Simulation summary

orthorhombic Au1 Br3 Cl1 K2 in Amm2 was studied in PBEsol, where its transverse speed of sound in a polycrystal equals 1.294 km/s and its elastic Debye temperature equals 135.1 K.

Within PBEsol, rhombohedral scandium aluminum oxide (Sc3AlO6) in R-3 is found to have an elastic constant C13 of 138.2 GPa, an elastic constant C33 of 262.4 GPa, an elastic constant C44 of 88.10 GPa, a Poisson's ratio (Hill average) of 0.293, a longitudinal speed of sound in a polycrystal of 8.877 km/s and a transverse speed of sound in a polycrystal of 4.800 km/s.

cubic lithium calcium silicide (Li2CaSi) in F-43m was studied in PET-OMat-S (machine-learned potential), where its longitudinal speed of sound in a polycrystal equals 5.423 km/s, its transverse speed of sound in a polycrystal equals 2.582 km/s and its elastic Debye temperature equals 319.2 K.

Within r²SCAN+rVV10, monoclinic S1 Se1 Ta1 in P2/m is found to have a theoretical band gap of 0.00 eV. Measurements on S1 Se1 Ta1 (phase not stated) find a band gap of 0 eV (a metal, no gap).

tetragonal cesium actinium fluoride (CsAcF4) in P4/mmm was studied in SevenNet-l3i5 (machine-learned potential), where its volume equals 21.5 Å³ per atom.

cubic hafnium(IV) nitride was studied in DD-r²SCANH, where its theoretical band gap equals 1.96 eV. In experiments on it, the band gap is 2.05 eV (soft X-ray absorption and emission spectroscopy).

hexagonal Lu-Zr compound LuZr3 in P-6m2 was studied in PET-OMat-S (machine-learned potential), where its bulk modulus equals 75 GPa.

trigonal cadmium mercury zinc telluride (CdHg2ZnTe4) in P3m1 was studied in PET-OMat-S+D3(BJ) (machine-learned potential), where its shear modulus (Hill average) equals 13.22 GPa, its Young's modulus (Hill average) equals 35.78 GPa, its elastic constant C11 equals 57.41 GPa, its elastic constant C12 equals 34.12 GPa, its elastic constant C13 equals 27.35 GPa and its elastic constant C33 equals 74.24 GPa.

Within PBEsol+D3, monoclinic Ge1 H6 Rb2 Si1 in Pm is found to have a volume of 17.0 Å³ per atom.

hexagonal C1 Nb2 Si1 in P63/mmc was studied in HSE06, where its density of states within about 0.2 eV of the Fermi level equals 0.275 states/eV per atom, its shear modulus (Hill average) equals 124.7 GPa, its Young's modulus (Hill average) equals 316.4 GPa, its elastic constant C11 equals 330.8 GPa, its elastic constant C12 equals 156.8 GPa and its elastic constant C13 equals 177.9 GPa.

CdAlSiN3 in P21 (+3% biaxial strain in the (100) plane, other dimensions held) was studied in PBEsol+D3(BJ), where its theoretical band gap equals 1.79 eV.

Within r²SCAN+D4, triclinic Ag1 Cu1 O10 Se4 in P-1 is found to have a volume of 14.6 Å³ per atom.